DFT results

compound; symmetry; case; theory; remark; result; measured
CsRb2MnO4; I-42m; at 1 GPa; HSE06; -; relative volume change -2.950 %; -
Na4SrCS; P-6m2, No. 187; -; PBEsol; -; E_f 0.10 eV atom⁻¹; -
barium calcium selenide BaCa3Se4; Cmmm, No. 65; -; PBEsol; -; V/N 27.8 Å³ per atom; -
Na2BrI; -; 2D form; HSEsol; -; calculated VBM–CBM gap 5.12 eV; -
sodium molybdenum indium fluoride NaMoIn2F6; I4/mmm, No. 139; -; HSE06; -; largest on-site spin moment 2.595 μB; -
TiWRu3Co2Ni; I212121, No. 24; at p = 8 GPa; r2SCAN; -; "lattice parameter a 5.201 Å; b lattice parameter 5.202 Å; c 14.69 Å; volumetric mass density 11.89 g/cm^3; mean nearest-neighbour distance 2.547 Å; shortest bond length from Ru to its first coordination sphere 2.554 Å"; -
intermetallic Ti3Nb3Ir2; Pmm2, No. 25; -; HSE06; -; calculated VBM–CBM gap 0.00 eV; -
Ga2PAs; P-4m2, No. 115; -; PBEsol; -; V/N 21.3 Å³ per atom; -
Cu4Co8Sn3Si; R-3m; at 4 GPa; vdW-DF2; doubtful: the average over energy may be far from the value at the Fermi level itself, and can even change the other way; electronic density of states near the Fermi level (within about 0.4 eV) 0.960 states/eV per atom; -
PtS2F2; C2/m, No. 12; -; HSE06; doubtful: it includes the strain energy of another functional's geometry; E_f -0.39 eV atom⁻¹; -
intermetallic TaPd; P4/nmm, No. 129; (001)-plane biaxial strain: +3%, cell clamped out of plane; OFR2; -; "electronic density of states near the Fermi level (within about 0.2 eV) 0.573 states/eV per atom; average electron speed at the Fermi level 4.301 10⁵ m/s; energy relative to the unstrained structure 42.25 meV atom⁻¹; ⟨σ∥⟩ (tension positive) 13.15 GPa"; -
intermetallic Pt2In; I4/mmm, No. 139; at p = 15 GPa; rVV10; doubtful: it includes the strain energy of another functional's geometry; enthalpy difference with respect to the P63/mmc structure 51.66 meV atom⁻¹; -
hafnium nickel silicide Hf2Ni3Si4; P-3m1, No. 164; with the lattice vectors of Ti2Ni3Si4; HSE06; -; electronic density of states near the Fermi level (within about 0.2 eV) 0.297 states/eV per atom; -
In8O8Te3S; P4/mmm; -; PBEsol; -; "volumetric mass density 7.182 g/cm^3; mean nearest-neighbour distance 2.388 Å; lattice parameter a 5.403 Å; c 11.58 Å; ⟨dNN⟩ (In site, 4-fold coordination) 2.178 Å"; -
CdAl2O4; P21/m; +2% biaxial strain in the (001) plane; r2SCAN; -; average electron effective mass 0.38 m₀; -
Cd5HgS3Te3; Cm; +1.6% biaxial strain in the (001) plane, other dimensions held; HLE17; -; average electron effective mass 0.13 m₀; -
calcium lanthanum zirconium oxide CaLa2ZrO6; R3, No. 146; with the lattice vectors of CaY2ZrO6; HSE06; -; calculated VBM–CBM gap 6.21 eV; -
HfSi3C4; Amm2, No. 38; ordered Amm2 structure; PBEsol; -; "photon energy at which the absorption coefficient reaches 10 μm⁻¹ 2.550 eV; reflectivity at 589 nm 32.92 %; index of refraction at 589 nm 3.681; k at 589 nm 0.198; index of refraction at 193 nm 2.441; k at 193 nm 2.318"; -
ZnAs2Te; R3m, No. 160; -; BEEF-vdW; -; "Hill-averaged shear modulus GH 20.87 GPa; Hill Young's modulus EH 52.93 GPa; c11 74.25 GPa; c12 33.17 GPa; c13 18.86 GPa"; -
chalcopyrite MgSiAs2; I-42d; -1.5% biaxial strain in the (100) plane; HLE17; -; "photon energy at which the absorption coefficient reaches 10 μm⁻¹ 2.659 eV; reflectivity at 589 nm 29.12 %; index of refraction at 589 nm 3.344; k at 589 nm 0.037; index of refraction at 193 nm 1.735; k at 193 nm 2.395"; -
chromium nitride; I4/mmm, No. 139; -; LDA; -; magnetic moment per atom 0.00 μ_B/atom; -
Sr2Zn4Ga3Sn; P-4m2; at 6 GPa; TPSS; -; electronic density of states near the Fermi level (within about 0.2 eV) 0.319 states/eV per atom; -
lithium nitride; P6/mmm, No. 191; -; B1WC; -; median optical transition energy E_med 4.645 eV; -
monoclinic silver carbonate; -; uniaxial strain ε = +2% along [001]; PBEsol; doubtful: it relaxed to a cell whose proportions differ from the given one's by over 8%; V/N 12.4 Å³ per atom; unstrained Ag2CO3 (P21/m): volume = 12.57 Å³/atom (diffraction)
C2H6Zn; P21/c, No. 14; at p = 6 GPa; r2SCAN+rVV10; -; V/N 7.1 Å³ per atom; -
NiAgB2Br8; P-3m1; -; r2SCAN; -; V/N 26.6 Å³ per atom; -
intermetallic InFeIr2; Fm-3m, No. 225; with the lattice vectors of MgFeIr2; PBEsol+SOC; -; magnetic moment per atom 1.03 μ_B/atom; -
intermetallic PdIn6; P4/mmm, No. 123; -; PBEsol; -; E_f -0.13 eV atom⁻¹; -
Zr2GeC MAX phase; -; -; r2SCAN; -; "volumetric mass density 6.697 g/cm^3; mean nearest-neighbour distance 2.456 Å; lattice parameter a 3.343 Å; c 13.69 Å; ⟨dNN⟩ (Ge site, 12-fold coordination) 3.115 Å"; -
intermetallic CrFePt6; P4/mmm, No. 123; (110) in-plane biaxial strain of +1.6%; PBEsol; -; magnetic moment per atom 0.90 μ_B/atom; -
GaIn3P2Sb2; Amm2; -; PBEsol; without LO-TO splitting; top zone-centre optical mode 288 cm⁻¹; -
Ca2WSeO8; P2/c; +2.25% uniaxial strain along [100]; r2SCAN; -; V/N 12.9 Å³ per atom; -